Computed values

At the GGA-PBEsol level, L12 TaCo3(111) (Pm-3m) (10.5 Å film) shows a N(E) within ~0.2 eV of E_F of 1.398 states/eV per atom. At the MACE-MPA-0 (machine-learned potential) level, the Co-Rh-Ag-Cu compound CoRh3Ag2Cu2 (P1) shows a B_0 of 146 GPa. At the r²SCAN level, Pb3SSe2 (Immm) shows an atomic volume of 28.5 Å^3/atom. As measured, bulk Al2O3 (θ, C2/m) has a band gap of 7.4 eV. At the GGA-PBEsol level, theta-alumina(001) (21.9 Å film) shows a computed E_gap of 2.87 eV. According to PBE+D3(BJ), Pb3Sn2GeP6 (P31m) (remark: doubtful: the cell and its end members may not have kept one structure) has a ΔH_mix relative to PbSnP2 (P3m1) and PbGeP2 (P3m1) of -3.831 meV atom⁻¹. According to GGA-PBEsol, silver lutetium boride (Ag2LuB6) (Cmmm) has a N(E) within ~0.4 eV of E_F of 0.278 states/eV per atom. According to GGA-PBE, gold(311) (12.5 Å film) has a N(E) within ~0.2 eV of E_F of 0.306 states/eV per atom. At the HSE06@PBE level, the (11-20) facet of indium aluminum antimonide (InAl2Sb3) (P3m1) (9.0 Å film) shows a computed E_gap of 1.36 eV. At the GGA-PBEsol level, ordered Sn0.125Si0.875 (P-43m) shows a ΔE_f of 0.08 eV per atom. According to GGA-PBEsol, ordered K2Se2.5S0.5 (Cm) has a crystal density of 3.337 g/cc, a mean nearest-neighbour distance of 2.690 Å, a unit cell dimension a of 10.51 Å, a lattice parameter b of 7.428 Å, a unit-cell parameter c of 7.433 Å and a conventional-cell β of 90.66 degrees. At the r²SCAN level, the (101) surface of ThCr2Si2-type BaRu2As2 (I4/mmm) (3.9 Å film) shows a CBM depth below vacuum of 4.18 eV. According to SevenNet-0 (machine-learned potential), a neutral tin-on-silicon antisite defect (Sn_Si) (next to 1 Ge and 3 Sn) in ordered Sn0.25Ge0.375Si0.375 (Pm) (32-atom cell, from the pure elements) has an E_form of 0.20 eV. At the GGA-PBE level, a neutral germanium monovacancy (V_Ge) (site 2 of 2) in ordered Ge0.75Si0.25O2 (P2/m) (48-atom cell) shows a mean outward relaxation of the nearest neighbours around the defect of 0.060 Å and a largest atomic shift in the host crystal of 0.080 Å. At the HSE06@PBE level, the (11-20) surface of GaAlN2 (P3m1) (4.8 Å film) shows an ionization potential of 6.31 eV. At the LDA level, a (110) film of Fe3Ni2 (about 8 Å thick ({321} on the underlying cubic axes), with Ru for the outermost Fe) shows a magnetic moment per atom of 1.34 μB per atom. According to Stillinger-Weber (force field), Cd4Te2SeS (P-42m) has an atomic volume of 29.9 Å^3/atom. According to LDA, a freestanding sheet of Sb2Se2Te (R3m) (1 layer) has a computed E_gap of 0.76 eV. At the LDA level, Sb substituting for Se in InGaSeTe (R3m) (under -2.4% of biaxial strain in the (0001) plane (on the ordered crystal's own axes), 1 in 7) (remark: doubtful: it includes the strain energy of another functional's geometry) shows a substitution energy of 1.47 eV. At the GGA-PBE level, a (010) film of ZrO2 (about 8 Å thick, with W for the outermost Zr) shows an ionization potential of 5.54 eV. According to HSE06@PBE, a freestanding sheet of molybdenum disulfide has a CBM depth below vacuum of 3.87 eV. Measurements on CuGaSe2 (I-42d) find a volume of 21.76 Å³/atom (293 K, diffraction). According to GGA-PBEsol, copper gallium diselenide (P4/mmm) has an atomic volume of 17.9 Å^3/atom. According to r2SCAN+rVV10, a freestanding sheet of ordered W0.5Mo0.5Te2 (Pmn2_1) (1 layer) has a cleaving energy of 0.34 J/m². According to HSE06@PBE, chalcopyrite silver gallium selenide(110) (6.4 Å film) has a CBM depth below vacuum of 4.02 eV. According to r2SCAN+rVV10, lutetium nickel borocarbide (I4/mmm) (remark: doubtful) has a N(E) within ~0.4 eV of E_F of 0.391 states/eV per atom.